DFT results

vdW-DF2 gives LaPt3Rh2 (Cmmm, orthorhombic) a volume of 20.3 Å³ per atom. BEEF-vdW gives AgRbS4Y2 (P-6m2, hexagonal) a formation energy of -1.67 eV per atom. DFT (LDA) predicts that ScIrGa2 (Cmcm) (at 6 GPa) has a density of states within about 0.2 eV of the Fermi level of 0.595 states/eV per atom. DFT-PBEsol gives Cd3Se3TeZn (Pm, monoclinic) a bulk modulus of 51 GPa. WC gives Ba2Cd3O6Zn (C2, monoclinic) (remark: doubtful) a hole mass (harmonic mean over directions) of 1.033 m_e. SevenNet-0 (machine-learned potential) gives O6Sr2TeZn (C2/m, monoclinic) a volume of 13.1 Å³ per atom. DFT-r2SCAN gives SnSi3 (Imm2) (+1.6% uniaxial strain along [001]) a volume of 23.6 Å³ per atom. DFT-r2SCAN predicts that CaGaSiZn2 (I4mm, tetragonal) (at the lattice parameters of SrZn2GaSi) has a density of states within about 0.2 eV of the Fermi level of 0.222 states/eV per atom. DFT-HSE06 predicts that AsCuOSi (R3m, rhombohedral) has a calculated band gap of 1.63 eV. PET-MAD-S 1.6 (machine-learned potential) predicts that CuGaSTe (I212121, orthorhombic) (remark: without LO-TO splitting) has a highest zone-center phonon frequency of 304 cm⁻¹. PET-OMAD-S (machine-learned potential) gives A15 IrV3 (+2.4% (111) biaxial strain) (remark: without LO-TO splitting) a highest zone-center phonon frequency of 302 cm⁻¹. DFT-r2SCAN gives BiHgLiMg (F-43m, cubic) a formation energy of -0.35 eV per atom. DFT (LDA) predicts that NbO4Y (P2/c, monoclinic) has a volume of 11.7 Å³ per atom. When NbO4Y (C2/c) is measured, the volume is 12.36 Å³/atom (diffraction). PET-OMat-S (machine-learned potential) gives CFe2Ga2Y (P4/mmm, tetragonal) (-1.5% (001) biaxial strain) a volume of 13.5 Å³ per atom. N12 predicts that AsGeMgP (R3m, rhombohedral) has a density of states within about 0.2 eV of the Fermi level of 0.088 states/eV per atom. HSEsol predicts that C2CrMoTiV (P4mm, tetragonal) has a lowest optical phonon at the zone centre (negative if imaginary) of 168.7 cm⁻¹.